First-principles data

monoclinic CPb<sub>3</sub> [Pm] by PET-OMAD-S (machine-learned potential) => volume 29 Å³ per atom
hexagonal TaAlN<sub>2</sub> [P-6] by PBE => volume 11 Å³ per atom
tetragonal Sn<sub>2</sub>GeC [P-4m2], -2% biaxial strain in the (001) plane by PET-OMat-S (machine-learned potential) => volume 22 Å³ per atom
zinc-blende ZnSe [F-43m], +1.5% biaxial strain in the (001) plane by PBEsol => volume 23 Å³ per atom; vs lab value: unstrained ZnSe (F-43m): volume 22.76 Å³/atom (diffraction)